Computed values

HfCoNi₄ (F4̄3m), substitutional Cu on the Ni site, 1 out of 16 / DFT-r2SCAN / a-axis length 6.651 Å / mean dopant-site bond length (CN = 6) 2.360 Å / volume change per atom 0.349 %
Cs₂AgVS₄ (Fddd), substitutional Sn on the vanadium site, 1 out of 4 / DFT-PBEsol / a-axis length 5.863 Å / unit-cell parameter b 13.82 Å / cell parameter along the c axis 24.08 Å / mean dopant-site bond length (CN = 4) 2.400 Å / volume change per atom 2.010 %
fluorite-type CoSi2 (Fm-3m), Be substituting for Si, 1 in 32 / DFT-r2SCAN / a-axis length 5.309 Å / mean dopant-site bond length (CN = 4) 2.307 Å / volume change per atom -0.299 %
TaWMo₃N₅ (P3m1), substitutional Cr on the W site, 1 out of 4 / DFT-r2SCAN / a-axis length 2.879 Å / cell parameter along the c axis 14.22 Å / mean dopant-site bond length (CN = 6) 2.202 Å / volume change per atom -0.521 %
ScCu5 (P6/mmm), Ag substituting for Cu (6-fold site), 1 in 30 / DFT-r2SCAN / a-axis length 4.858 Å / cell parameter along the c axis 4.070 Å / mean dopant-site bond length (CN = 6) 2.547 Å / volume change per atom 1.406 %
ZnS (P3m1), substitutional C on the S site (site 8 of 8), 1 out of 24 / DFT-r2SCAN / a-axis length 3.790 Å / cell parameter along the c axis 24.75 Å / mean dopant-site bond length (CN = 4) 2.049 Å / volume change per atom -1.696 %
Y₈GaSb₃Te₄ (R3̄m), substitutional Pb on the Sb site, 1 out of 6 / DFT-r2SCAN / a-axis length 8.733 Å / cell parameter along the c axis 21.47 Å / mean dopant-site bond length (CN = 6) 3.040 Å / volume change per atom 0.450 %
Ca₂AgGa₃Ge₄ (C222) / DFT-PBEsol (remark: doubtful: the k-mesh, or the interpolation on it, may be too coarse) / a-axis length 6.230 Å / unit-cell parameter b 6.553 Å / cell parameter along the c axis 10.01 Å
TaPt9Cu2 (P4/mmm) / DFT-r2SCAN / a-axis length 3.914 Å / cell parameter along the c axis 11.62 Å
Sc₆As₅Te (C2/m) / DFT-r2SCAN / a-axis length 6.794 Å / unit-cell parameter b 11.76 Å / cell parameter along the c axis 6.789 Å
SrLaCu₂As₂ (P3̄m1) / DFT-r2SCAN / a-axis length 4.191 Å / cell parameter along the c axis 8.636 Å
Sc₅HfZn₆ (Cmmm) / DFT-r2SCAN / a-axis length 4.693 Å / unit-cell parameter b 14.12 Å / cell parameter along the c axis 6.635 Å / ρ 6.011 g/cc / mean NN distance 2.862 Å / minimum interatomic distance 2.848 Å
V₆RhPt (Pm3̄), substitutional Pd on the Rh site, 1 out of 4 / DFT-r2SCAN / a-axis length 4.770 Å / mean dopant-site bond length (CN = 12) 2.684 Å / volume change per atom 0.279 %
CuMn2Se4 (I41/amd), Co substituting for Mn, 1 in 8 / DFT-r2SCAN / a-axis length 7.340 Å / cell parameter along the c axis 10.40 Å / mean dopant-site bond length (CN = 6) 2.423 Å / volume change per atom -1.922 %
La₅Ge₂Te (Fmmm), substitutional Sn on the Ge site (site 2 of 2), 1 out of 8 / DFT-r2SCAN / a-axis length 11.91 Å / unit-cell parameter b 11.85 Å / cell parameter along the c axis 14.06 Å / mean dopant-site bond length (CN = 9) 3.299 Å / volume change per atom 1.117 %
Mn₃FeNi₂ (P4/mmm) / DFT-PBEsol / a-axis length 2.850 Å / cell parameter along the c axis 8.431 Å / ρ 8.194 g/cc / mean NN distance 2.449 Å / minimum interatomic distance 2.428 Å
RuO₂ (P4₂/mnm), substitutional Co on the Ru site, 12.5% Co doping / DFT-r2SCAN / a-axis length 4.457 Å / cell parameter along the c axis 3.072 Å / mean dopant-site bond length (CN = 6) 1.918 Å / volume change per atom -2.109 %
half-Heusler TiFeTe, substitutional S on the Te site, 1 out of 16 / DFT-r2SCAN / a-axis length 5.820 Å / mean dopant-site bond length (CN = 4) 2.398 Å / volume change per atom -1.229 %
ordered Ga₀.₂₅Al₀.₇₅As (Pmm2) / DFT-r2SCAN / a-axis length 4.014 Å / unit-cell parameter b 8.027 Å / cell parameter along the c axis 5.675 Å
LaZrPd₂Sb₂, (112̄0) slab, ca. 9 Å thick, in the ordered crystal's own setting / DFT-PBEsol / a-axis length 7.288 Å / unit-cell parameter b 7.894 Å / mean NN distance 2.748 Å / vertical height h between the lowest and highest atoms 7.290 Å
Hf₆RuIn₂ (P6̄2m) / DFT-r2SCAN / a-axis length 8.105 Å / cell parameter along the c axis 3.356 Å
Ru2Ni3Cu2 (R-3m) / DFT-r2SCAN / a-axis length 2.593 Å / cell parameter along the c axis 43.12 Å / ρ 10.03 g/cc / mean NN distance 2.495 Å / minimum interatomic distance 2.439 Å
TiSiO₄ (P4̄2₁m) / DFT-HSE06 / a-axis length 4.362 Å / cell parameter along the c axis 5.667 Å
Bi3InTe6 (Cmc21), Cd substituting for Bi (site 1 of 2), 1 in 12 / DFT-r2SCAN / a-axis length 12.50 Å / unit-cell parameter b 15.88 Å / cell parameter along the c axis 7.365 Å / mean dopant-site bond length (CN = 7) 3.193 Å / volume change per atom -0.054 %
ordered PuAs₀.₇₅P₀.₂₅ (Pm3̄m) / DFT-PBEsol / a-axis length 5.718 Å
Cd₃Zn₃S₄Te₂ (Cm) / DFT-HSE06 / a-axis length 15.40 Å / unit-cell parameter b 4.157 Å / cell parameter along the c axis 9.957 Å
ZrTa₂C (Cmmm) / DFT-r2SCAN / a-axis length 4.839 Å / unit-cell parameter b 8.731 Å / cell parameter along the c axis 3.085 Å / ρ 11.85 g/cc / mean NN distance 2.213 Å / minimum interatomic distance 2.144 Å
Ti₂Si (I4/mcm) / DFT-r2SCAN / a-axis length 6.135 Å / cell parameter along the c axis 4.917 Å / ρ 4.444 g/cc / mean NN distance 2.573 Å / minimum interatomic distance 2.459 Å
YZn4In (Cmmm) / DFT-r2SCAN / a-axis length 5.180 Å / unit-cell parameter b 9.978 Å / cell parameter along the c axis 4.240 Å / ρ 7.051 g/cc / mean NN distance 2.680 Å / avg. distance from In to its 8 NNs 2.835 Å
ZrSn₃Se₈ (P2/m) / HSE06+D3 / a-axis length 9.072 Å / unit-cell parameter b 3.797 Å / cell parameter along the c axis 9.286 Å / ρ 5.607 g/cc / mean NN distance 2.686 Å / β angle of the conventional unit cell 92.34 deg
Cu₂GeSe₂Te (Imm2) / DFT-r2SCAN / a-axis length 4.067 Å / unit-cell parameter b 11.94 Å / cell parameter along the c axis 5.732 Å / ρ 5.791 g/cc / mean NN distance 2.425 Å / minimum interatomic distance 2.388 Å
BaPd₅ (P6/mmm) / DFT-r2SCAN / a-axis length 5.541 Å / cell parameter along the c axis 4.360 Å [measured: a = 5.503, c = 4.351 Å (powder X-ray diffraction)]